MgBe₂Se₃ (Cc, #9) by PET-OMAD-S (machine-learned potential) => volume 19.6 Å³/atom
SnMoGe₂ (Pmc2₁, #26) by HSE06 => volume 20.1 Å³/atom
BiSbS₃ (Pmn2₁, #31) by rVV10 => volume 25.8 Å³/atom
Cs₂GeF₂Cl₄ (I4/mmm, #139), biaxially strained by +1% in the (001) plane by PBEsol => volume 28.0 Å³/atom
NbMo (Imma, #74) by MACE-MPA-0 (machine-learned potential) => volume 16.8 Å³/atom
NbMo₃ (Fm-3m, #225) by rev-vdW-DF2 => volume 16.1 Å³/atom
LaAu₄Ag₂ (I4/mmm, #139) by r2SCAN => volume 20.2 Å³/atom
BaZnCdO₃ (Imm2, #44) by r2SCAN+D3(BJ)-ATM => volume 14.6 Å³/atom
Ti₂ZnGa (I4/mmm, #139) by LDA => volume 14.5 Å³/atom
Mg₃La₃AlGa₂Si₃ (C2, #5) by HSEsol => volume 23.0 Å³/atom
TiV₂Rh₉ (P-3m1, #164) by GAM => volume 14.1 Å³/atom
BiTeF (P3m1), +1.6% uniaxial strain along [11-20] by LDA (remark: doubtful: it relaxed to a cell whose proportions differ from the given one's by over 8%) => volume 23.0 Å³/atom
Hf₂GaB₆ (P6/mmm, #191) by MS2 => volume 9.7 Å³/atom
Pd₂PtSn (P4/mmm, #123) by vdW-DF3-opt2 => volume 16.2 Å³/atom
Cu₂CdGeS₄ (I-42m, #121) by r2SCAN => volume 19.8 Å³/atom; vs observed: Cu2CdGeS4 (Pmn21): volume 19.85 Å³/atom (diffraction)
Cs₂ThI₂Br₄ (C2/m, #12) by PET-OMat-S (machine-learned potential) => volume 45.9 Å³/atom
Sr₃Sc₂O₆ (I4/mmm, #139), biaxially strained by -2.4% in the (001) plane by rigid-ion Morse (force field) => volume 15.0 Å³/atom
Zn2Ga2Sn2BiSb5 (C2) by PBEsol => volume 30.8 Å³/atom
GaAl₄PAs₄ (Imm2, #44), at 6 gigapascals by r2SCAN+D3(BJ)-ATM+SOC => volume 20.7 Å³/atom
ZrPtS₃Te (P3m1, #156), biaxially strained by +1% in the (0001) plane by r2SCAN+D3(BJ) => volume 23.1 Å³/atom
Zn₆PbS₆Se (R3m, #160) by r2SCAN => volume 21.7 Å³/atom
BaPt2As (I-42d), -1% uniaxial strain along [110] by r2SCAN => volume 27.6 Å³/atom
K₃AuS₂ (R-3c, #167) by PET-OMAD-S (machine-learned potential) => volume 30.8 Å³/atom
MgB₂GeN₄ (I-42m, #121), under uniaxial strain of +2.4% in the [100] direction by rev-vdW-DF2 => volume 8.7 Å³/atom